First-principles data

Crystal; Symmetry; System; Functional; Result; experiment
α-tellurium dioxide; -; -1.2% [110] uniaxial strain; DFT-PBEsol; volume per atom 14.2 A^3/atom; unstrained TeO2 (P41212): volume 14.66 Å³/atom (diffraction)
trigonal InGaAl4N6 (indium gallium aluminum nitride); P3m1; -; DFT-PBEsol; harmonic average of the effective mass of holes over crystal directions 0.770 mₑ; -
rhombohedral ordered Sn0.5Ge0.5; R-3m; biaxial ε∥ = -1.5%, (11-20) plane; PET-OMat-S (machine-learned potential); volume per atom 29.8 A^3/atom; -
tetragonal Li2GeWO6; P4/m; -; revPBE; average electron effective mass 0.31 mₑ; -
Mo2S3Se; -; sheet; DFT (LDA); harmonic average of the effective mass of holes over crystal directions 0.609 mₑ; -
PbSnO2 (lead tin oxide); -; isolated sheet, uniaxial strain εyy = +1%, y in-plane and ⊥ shortest lattice vector; DFT (LDA); "harmonic average of the effective mass of holes over crystal directions 4.377 mₑ; strain energy 0.133 meV atom⁻¹; σ2D (uniaxial, tensile positive) 0.102 N/m"; -
rhombohedral BaPbOS; R3m; +2% [0001] uniaxial strain; DFT (LDA); theoretical electronic band gap 1.86 eV; -
delta-TaN; Fm-3m; -; DFT-PBEsol; DOS near EF (about ±0.4 eV) 0.398 states/eV per atom; -
cubic LuLaCrGa6 intermetallic; F-43m; -; DFT (LDA); net spin moment 0.21 Bohr magnetons per atom; -
1T-titanium diselenide; P-3m1; -; DFT-HSE06; theoretical electronic band gap 0.00 eV; band gap 0.08 eV (1T, normal state (1x1x1), 300 K, ARPES)
tetragonal ordered Sn0.25Ge0.75; P-4m2; -; DFT-PBEsol; "lattice parameter a 4.167 Å; lattice constant c 5.918 Å; crystal density 5.440 g/cm^3; ⟨dNN⟩ 2.526 Å"; -
cubic TiSi3Ge4; P-43m; -; DFT-PBE; B0 67 GPa; -
rhombohedral bismuth oxytelluride (Bi2O2Te); R-3m; -; PBE+D3(BJ); "crystal density 8.911 g/cm^3; ⟨dNN⟩ 2.502 Å; lattice parameter a 3.852 Å; lattice constant c 25.13 Å; mean Te-site bond distance (CN = 6) 3.214 Å"; -
CdZnS2; P3m1; -; DFT-PBEsol; B0 67 GPa; -
rhombohedral ScGaO3 (scandium gallium oxide); R-3; ordered R-3 structure with 25% unlike-atom pairs; DFT-PBEsol; energy per atom referenced to the R3c atomic arrangement -3.542 meV atom⁻¹; -
In2SeS; P-6m2; -; DFT (LDA); lowest zone-centre optic mode frequency (negative when imaginary) 25.63 cm^-1; -